compound & symmetry & system & method & remark & result & experimental value \\
\hline
RbZnCoF$_{6}$ & Imma & - & PBE+U & - & net magnetic moment 0.00 μB/atom & - \\
Cu$_{4}$NH & P-43m & (001) plane strained biaxially by +2.4% & PBE+D3(BJ) & - & energy relative to the unstrained cell 1.728 meV/atom; mean in-plane stress, positive in tension 1.131 GPa & - \\
Fe$_{2}$Co$_{3}$Ni$_{3}$ & P4mm & - & MACE-MPA-0 (machine-learned potential) & - & bulk modulus 178 GPa & - \\
Bi$_{2}$O$_{2}$Se & I4/mmm & (110) plane strained biaxially by +0.8% & PBEsol & - & energy relative to the unstrained cell 1.075 meV/atom; mean in-plane stress, positive in tension 1.324 GPa & - \\
PbSe & - & sheet & PET-MAD-S 1.6 (machine-learned potential) & without LO-TO splitting & highest zone-center phonon frequency 192 cm-1 & - \\
CdBiSbTe4 & - & sheet, on the lattice of MnBiSbTe4 & PBEsol & - & calculated band gap 0.47 eV & - \\
WTe2 & - & sheet, +3% biaxial strain in its plane & r²SCAN & - & energy relative to the unstrained cell 21.87 meV/atom; mean in-plane stress, positive in tension 3.057 N/m & - \\
TiMo$_{3}$ & Cmmm & - & PBE & - & volume 15.9 Å³/atom & - \\
SnGeSi2O8 & C2 & -2.4% biaxial strain in the (100) plane & rigid-ion Morse (force field) & - & volume 18.4 Å³/atom & - \\
InAlPAs & Pmm2 & +0.75% biaxial strain in the (001) plane & PBEsol & - & volume 24.2 Å³/atom & - \\
ZrW$_{3}$Si$_{4}$ & Pmm2 & - & PET-OMat-S (machine-learned potential) & doubtful: it relaxed to a cell whose proportions differ from the given one's by over 8% & shear modulus (Hill average) 69.51 GPa; Young's modulus (Hill average) 184.8 GPa; Poisson's ratio (Hill average) 0.329; longitudinal speed of sound in a polycrystal 5.268 km/s; transverse speed of sound in a polycrystal 2.658 km/s; elastic Debye temperature 352.6 K & - \\
perovskite TiFeO$_{3}$ & - & - & PBEsol & - & net magnetic moment 0.80 μB/atom & - \\
Ta$_{4}$Nb$_{4}$SiCN$_{4}$ & C222 & - & WC & - & density of states within about 0.4 eV of the Fermi level 0.426 states/eV per atom & - \\
orthorhombic MgSiN$_{2}$ & Pna2$_{1}$ & (010) biaxial strain, ε$_{∥}$ = +2%, ε$_{⊥}$ = 0 & r²SCAN & - & calculated band gap 4.41 eV & unstrained MgSiN2 (wurtzite-type superstructure, orthorhombic, Pna21): band gap = 5.6 eV (powder, X-ray absorption and emission spectroscopy) \\
MgSiO$_{3}$ & R32 & under uniaxial strain of +1.2% in the [1-100] direction & PBE & - & energy relative to the unstrained cell 1.020 meV/atom; uniaxial stress, positive in tension 3.296 GPa & - \\
Hg2STe & P3m1 & +1% biaxial strain in the (0001) plane & LDA & - & volume 29.3 Å³/atom & - \\
GeSe & - & sheet & PBE & - & mean in-plane Young's modulus of the sheet 31.40 N/m & - \\
Ca2TiSiO6 & P4/mmm & +1% uniaxial strain along [110] & LAK & doubtful & mean electron effective mass 0.64 m_e & - \\
Ga$_{2}$AlN$_{3}$ & Imm2 & - & PBEsol & - & lowest optical phonon at the zone centre (negative if imaginary) 174.3 cm⁻¹; mean electronic relative permittivity 5.388; long-wavelength refractive index (mean over directions) 2.321 & - \\
GeY3SbS7 & P3m1 & - & rVV10 & - & density 3.814 g/cm³; mean distance to the nearest neighbour 2.707 Å; lattice constant a 4.003 Å; lattice constant c 21.50 Å; mean distance from the Y site to its 6 nearest neighbours 2.780 Å & - \\
MgLaScO$_{4}$ & I4mm & - & mBJ & - & calculated band gap 3.89 eV & - \\
In$_{4}$PAsSb$_{2}$ & Cm & (001) plane strained biaxially by +2% & PBEsol & - & volume 31.3 Å³/atom & - \\
3C-SiC & - & (111) plane strained biaxially by -2% & Tersoff (force field) & - & volume 10.0 Å³/atom & unstrained SiC (F-43m): volume = 10.35 Å³/atom (diffraction) \\
CdSb$_{4}$Te$_{7}$ & P-3m1 & - & rVV10 & - & lowest optical phonon at the zone centre (negative if imaginary) 18.68 cm⁻¹ & - \\